| compound | symmetry | case | method | remark | result | experimental value |
|---|---|---|---|---|---|---|
| trigonal B2NSb | P3m1 | - | PET-OMat-S (machine-learned potential) | - | volume 12.0 Å³/atom | - |
| berthierite (FeSb2S4) | Pnma | -0.8% uniaxial strain along [100] | r²SCAN | doubtful | longest distance from S to its first shell of neighbours 2.455 Å; mean transverse strain 0.191 % | - |
| ReSSe | P-3m1 | - | vdW-DF-cx | - | density of states within about 0.2 eV of the Fermi level 0.647 states/eV per atom; shear modulus (Hill average) 29.17 GPa; Young's modulus (Hill average) 74.52 GPa; elastic constant C11 130.3 GPa; elastic constant C12 14.76 GPa; elastic constant C13 39.61 GPa | - |
| CuGaPCl | I212121 | -1% biaxial strain in the (001) plane | GLLB-SC | doubtful | mean electron mass 0.22 m_e | - |
| TiMo2AlCo8 | P3m1 | - | SevenNet-l3i5 (machine-learned potential) | - | energy of formation -0.20 eV/atom | - |
| rhombohedral Mg2AsBr | R3m | - | PBE+D3(BJ) | - | shear modulus (Hill average) 10.41 GPa; Young's modulus (Hill average) 27.96 GPa; elastic constant C11 64.28 GPa; elastic constant C12 38.24 GPa; elastic constant C13 14.45 GPa | - |
| orthorhombic ordered Cu2Sb0.25As0.75 | Amm2 | - | PET-OMAD-S (machine-learned potential) | - | bulk modulus 113 GPa | - |
| kesterite copper zinc tin sulfide | - | +4.5% [100] uniaxial strain | GGA-PBE | - | lattice constant c 10.76 Å; density 4.411 g/cm³; mean distance to the nearest neighbour 2.355 Å; shortest distance from Zn to its first shell of neighbours 2.376 Å; longest distance from Zn to its first shell of neighbours 2.379 Å; mean transverse strain -1.639 % | unstrained Cu2ZnSnS4 (kesterite, I-4): density = 4.56 g/cm³; unstrained Cu2ZnSnS4 (I-4): a = 5.434, c = 10.85 Å (293 K, diffraction) |
| trigonal ordered CuAl0.5Ga0.5O2 | P-3m1 | - | GGA-PBE | - | density 5.530 g/cm³; mean distance to the nearest neighbour 1.898 Å; lattice constant a 2.948 Å; lattice constant c 11.48 Å; mean distance from the Al site to its 6 nearest neighbours 1.950 Å | - |
| Pt3IrAl4 | R3 | - | GGA-PBEsol | - | energy of formation -0.96 eV/atom | - |
| CoNiCuAl3 | Amm2 | - | AM05 | - | energy of formation -0.51 eV/atom | - |
| kesterite CZTSe | I-4 | (001) in-plane biaxial strain of +2.4% | PBEsol+U | - | energy relative to the unstrained cell 5.357 meV/atom; mean in-plane stress, positive in tension 1.570 GPa | - |
| monoclinic ordered Sn0.25Ge0.75Se | Pm | - | rev-vdW-DF2 | - | volume 24.5 Å³/atom | - |
| orthorhombic magnesium silicon arsenide (MgSiAs2) | Pna21 | constrained to the MgSiP2 lattice | GGA-PBEsol | - | static permittivity 11.9 | - |
| orthorhombic VNiGeSi | Pmn21 | - | PET-OMat-S (machine-learned potential) | - | volume 13.0 Å³/atom | - |
| rhombohedral IrCo | R-3m | (0001) in-plane biaxial strain of -1.6% | GGA-PBEsol | - | lattice constant a 2.593 Å; lattice constant c 12.52 Å; density 17.17 g/cm³; mean distance to the nearest neighbour 2.567 Å; shortest distance from Ir to its first shell of neighbours 2.567 Å; longest distance from Ir to its first shell of neighbours 2.593 Å | - |
| perovskite SrTaNO2 | - | (100) in-plane biaxial strain of +1.5% | HSE06+D3(BJ) | - | calculated band gap 2.08 eV | unstrained SrTaNO2 (tetragonal perovskite, I4/mcm): band gap = 2.1 eV (powder, diffuse reflectance) |
| cubic lanthanum hexaboride (LaB6) | Pm-3m | - | r²SCAN | - | volume 10.2 Å³/atom | volume = 10.26 Å³/atom (diffraction) |
| NiAs-type titanium arsenide | P63/mmc | NiAs-type starting geometry | GGA-PBE | - | volume 17.8 Å³/atom | - |
| SnGe7Se8 | Cm | +0.8% biaxial strain in the (001) plane | GLLB-SC | - | hole mass (harmonic mean over directions) 1.351 m_e | - |
| InAl5N6 | Cm | - | PET-OMAD-S (machine-learned potential) | - | volume 11.2 Å³/atom | - |
| scheelite-type thorium germanate | - | (001) in-plane biaxial strain of +0.75% | PET-OMat-S (machine-learned potential) | - | energy relative to the unstrained cell 1.296 meV/atom; mean in-plane stress, positive in tension 2.122 GPa | - |
| Mg3ZnO4 | Pm-3m | - | r²SCAN | - | density 4.475 g/cm³; mean distance to the nearest neighbour 2.109 Å; lattice constant a 4.218 Å; mean distance from the Zn site to its 6 nearest neighbours 2.109 Å | - |
| germanium monosulfide (GeS) | - | two-dimensional crystal | HSE06@PBE | - | electron affinity 2.94 eV | - |
| hexagonal Ni6Sn4C | P63/mmc | - | GGA-PBE | - | largest spin moment on one atom 0.000 μB | - |
| CaNa2ZrS4 | Pc | - | HSE | - | calculated smallest direct gap 2.750 eV | - |
| hexagonal Sn3P4 | P63/m | - | PET-OMAD-S (machine-learned potential) | - | elastic constant C44 16.26 GPa; Poisson's ratio (Hill average) 0.328; longitudinal speed of sound in a polycrystal 3.781 km/s; transverse speed of sound in a polycrystal 1.912 km/s; elastic Debye temperature 208.8 K | - |
| trigonal MnZnO2 | P3m1 | +0.8% [1-100] uniaxial strain | rigid-ion Morse (force field) | not the ground state | volume 12.7 Å³/atom | - |
| tetragonal MnFe3Pd2Pt2 | P4mm | -2.4% [001] uniaxial strain | GGA-PBE | - | net moment 1.77 μB/atom | - |
| tetragonal Sr2AgCrO4 | P4/mmm | - | GGA-PBEsol | not the ground state | density of states within about 0.2 eV of the Fermi level 0.258 states/eV per atom; spin polarisation near the Fermi level 76.85 %; largest spin moment on one atom 3.296 μB | - |
| tin(IV) sulfide (SnS2) | - | two-dimensional crystal, ε_biax = +2% in plane | TPSS | - | mean electron mass 0.40 m_e | - |
| tetragonal hafnium dioxide (HfO2) | P42/mnm | constrained to the TiO2 lattice | HSE | - | calculated band gap 5.96 eV | unstrained HfO2 (phase not stated): band gap = 6.0 eV |